Computed values

Compound, Symmetry, Case, Method, Remark, Highest Γ-point phonon frequency [cm-1], experiment
GeSi5, Pmma, -, SevenNet-0 (machine-learned potential), without LO-TO splitting, 400, -
KBiTe2, R-3m, -, MACE-MPA-0 (machine-learned potential), without LO-TO splitting, 136, -
ScBiIn2O6, P-3m1, -, MACE-MPA-0 (machine-learned potential), without LO-TO splitting, 577, -
RbScO2, R-3m, -, PET-OMat-S (machine-learned potential), without LO-TO splitting, 501, -
MgZn3SnO6, R3m, -, SevenNet-l3i5 (machine-learned potential), without LO-TO splitting, 541, -
CdZnTe2, P3m1, -, PET-OMAD-S (machine-learned potential), without LO-TO splitting, 176, -
WO3, P-421m, +1.5% [110] uniaxial strain, MACE-MPA-0 (machine-learned potential), doubtful; without LO-TO splitting, 968, -
SiGe, Pmna, -, MACE-MPA-0 (machine-learned potential), without LO-TO splitting, 419, "Si0.5Ge0.5 (diamond-type random alloy, Fd-3m): highest zone-centre phonon 490 cm⁻¹ (film, 300 K, Raman scattering)"
VNiSi, F-43m, -, PET-OMat-S (machine-learned potential), without LO-TO splitting, 334, -
wurtzite GaAs, P63mc, +3.6% uniaxial strain along [0001], MACE-MPA-0 (machine-learned potential), without LO-TO splitting, 241, "GaAs (P63mc): highest zone-centre phonon 267 cm⁻¹ (nanostructure, Raman scattering at room temperature)"
MoSeTe, -, "2D slab, uniaxial strain of +0.75% in the sheet plane, transverse to the shortest primitive vector", PET-OMat-S (machine-learned potential), without LO-TO splitting, 315, -
In6P5As, C222, "(001) biaxial strain, ε = -1.6%", GFN1-xTB (tight binding), without LO-TO splitting, 351, -
Al4P2AsSb, Pmm2, "uniaxially strained by +3% along [001], zero transverse strain", GFN1-xTB (tight binding), without LO-TO splitting, 386, -
Pd3Co3Si2Ge, Pm, -, MACE-MPA-0 (machine-learned potential), without LO-TO splitting, 387, -
4H-GaSe, -, -, r2SCAN+D3(BJ)-ATM, without LO-TO splitting, 310, "GaSe (ε, P-6m2): highest zone-centre phonon 308 cm⁻¹ (298 K, A1' mode, Raman)"
MgZnSSe, P3m1, -, MACE-MPA-0 (machine-learned potential), without LO-TO splitting, 313, -
Al3P2As, P3m1, -, PET-MAD-S 1.6 (machine-learned potential), without LO-TO splitting, 440, -
Pb3Zn2S3Se2, R3m, -, SevenNet-l3i5 (machine-learned potential), without LO-TO splitting, 269, -
SrHfSe6, -, 2D slab, PET-MAD-S 1.6 (machine-learned potential), without LO-TO splitting, 198, -
WMoS4, P-6m2, "(0001) biaxial strain, ε = +2.25%", optB88-vdW, without LO-TO splitting, 440, -
AuIn, P4/mmm, +1% [001] uniaxial strain, MACE-MPA-0 (machine-learned potential), without LO-TO splitting, 83, -
PbGa2Te4, I-4m2, -, SevenNet-0 (machine-learned potential), without LO-TO splitting, 182, -
Nb2CGe MAX phase, P63/mmc, -, SevenNet-0 (machine-learned potential), without LO-TO splitting, 520, -
wurtzite GaN, P63mc, at 4 GPa, PBEsol, without LO-TO splitting, 695, "GaN (P63mc) at ambient pressure: highest zone-centre phonon 692 cm⁻¹ (300 K, inelastic x-ray scattering)"
CoPdNi2, R3m, -, EAM (force field), without LO-TO splitting, 295, -
HfSnO4, Cmmm, "+1.6% biaxial strain in the (100) plane, other dimensions held", PBE, without LO-TO splitting, 705, -
NbVSiGe, Pmmm, -, PET-MAD-S 1.6 (machine-learned potential), without LO-TO splitting, 338, -
Na3Hg, Fm-3m, -, PBEsol, without LO-TO splitting, 144, -
NiSi, Pmmn, +1.2% [010] uniaxial strain, PET-OMat-S (machine-learned potential), without LO-TO splitting, 420, "NiSi (Pnma): highest zone-centre phonon 398 cm⁻¹ (film, Raman scattering at room temperature)"
θ-TaN, P-6m2, "(0001) biaxial strain, ε = -3%", optB88-vdW, without LO-TO splitting, 566, -
Ga4AlSb5, I-4m2, -, PBE, without LO-TO splitting, 317, -
ZrSe2, P-3m1, -4.5% [11-20] uniaxial strain, LDA, without LO-TO splitting, 260, -